Calculated properties

[PBE] cristobalite-type GeO₂ (P4₁2₁2), (001) surface, d_slab = 5.5 Å: VBM depth below vacuum = 8.14 eV
[HSE06] diamond cubic Si (Fd-3m), (110) surface, film thickness: 9.7 Å, termination: H: VBM depth below vacuum = 5.13 eV
[PBE+D3(BJ)] MoSTe (R3m), freestanding sheet, N = 2 layers (remark: doubtful): VBM depth below vacuum = 3.36 eV
[PBEsol+D3] Ga2Al3AsSb4 (R3m), (11-20) surface, 8.6 Å film: VBM depth below vacuum = 4.73 eV
[PBE] Ga5P3As2 (R3m), (11-20) surface, 5.9 Å film: VBM depth below vacuum = 5.25 eV
[r2SCAN+rVV10] HfZrPtS₆, neutral Hf_Pt center in a sheet, 36-atom simulation cell: VBM depth below vacuum = 6.63 eV
[PBE+D3] Cs2SnI6 (Fm-3m), (111) surface, 20.0 Å film: VBM depth below vacuum = 5.60 eV; vs lab value: Cs2SnI6 (Fm-3m): ionisation energy 5.94 eV (powder, 300 K, UPS)
[PBEsol] ordered Sn₀.₅Ge₀.₅ (R-3m), (0001) surface, film thickness: 7.2 Å, termination: H: VBM depth below vacuum = 4.66 eV
[PBEsol] SiP, freestanding sheet: VBM depth below vacuum = 5.76 eV
[HSE06] GaSb, (11-20) film, about 8 Å thick, with P for the outermost Sb: VBM depth below vacuum = 5.61 eV
[HSE06@PBE] ordered ZnS₀.₅Se₀.₅ (P6₃mc), (10-10) surface, d_slab = 6.8 Å: VBM depth below vacuum = 6.36 eV
[r2SCAN+rVV10] CrI₂ (Cmc2₁), freestanding sheet, N = 2 layers: VBM depth below vacuum = 4.82 eV
[PBE] BaYbPBr (R3m), (11-20) surface, d_slab = 6.7 Å (remark: 4f levels left out): VBM depth below vacuum = 3.14 eV
[PBEsol] PbSn₂SSe₂ (P-3m1), (10-10) surface, d_slab = 10.9 Å: VBM depth below vacuum = 4.61 eV
[PBE] In₅P₂As₂Sb (I-4m2), (100) surface, d_slab = 8.6 Å: VBM depth below vacuum = 4.59 eV
[PBEsol] Li₂TaNbO₆ (R-3), (11-20) surface, d_slab = 5.2 Å: VBM depth below vacuum = 6.91 eV
[PBE0@PBE] ordered HfS₁.₅Se₀.₅ (Cm), freestanding sheet, N = 3 layers: VBM depth below vacuum = 6.87 eV
[PBE] wurtzite InN, (11-20) surface, d_slab = 10.7 Å: VBM depth below vacuum = 5.32 eV
[PBE+D3(BJ)] InGaSe2 (P63mc), sheet, 2 layers (remark: doubtful): VBM depth below vacuum = 5.38 eV
[RPBE] WSSe (R3m), freestanding sheet, N = 2 layers (remark: doubtful): VBM depth below vacuum = 4.16 eV
[vdW-DF] In₃Ga₂PAs₄ (R3m), (11-20) surface, d_slab = 6.3 Å: VBM depth below vacuum = 5.05 eV
[PBE] HfSSe, freestanding sheet: VBM depth below vacuum = 5.71 eV
[PBE+D3(BJ)] InAs, (110) thin film, ≈9 Å thick, As → Sb substitution at the outermost As sites: VBM depth below vacuum = 4.42 eV
[PBE+D3(BJ)] MoSeTe (Cm), freestanding sheet, N = 3 layers (remark: doubtful): VBM depth below vacuum = 4.25 eV
[PBE] AgPS₃ (C2/m), (110) surface, d_slab = 17.0 Å: VBM depth below vacuum = 5.74 eV
[r²SCAN] Bi4Sb2Te9, sheet: VBM depth below vacuum = 5.35 eV
[PBE+D3(BJ)] rock-salt MgO, (001) surface, d_slab = 10.5 Å: VBM depth below vacuum = 5.25 eV; vs lab value: MgO (Fm-3m): ionisation energy 9.1 eV (UPS)
[LDA] w-BN (P6₃mc), (11-20) surface, d_slab = 6.4 Å: VBM depth below vacuum = 6.71 eV
[HSE06@PBE] GeSi₂ (Imma), (010) surface, film thickness: 11.7 Å, termination: H: VBM depth below vacuum = 4.77 eV
[LDA] Cd₂HgSTe₂ (Imm2), (010) surface, d_slab = 6.7 Å: VBM depth below vacuum = 5.34 eV
[HSE06] ordered Si₀.₅Ge₀.₅ (Pnma), (100) surface, film thickness: 19.6 Å, termination: H: VBM depth below vacuum = 4.66 eV
[HSE06@PBE] β-Si₃N₄, (0001) surface, d_slab = 5.9 Å: VBM depth below vacuum = 7.05 eV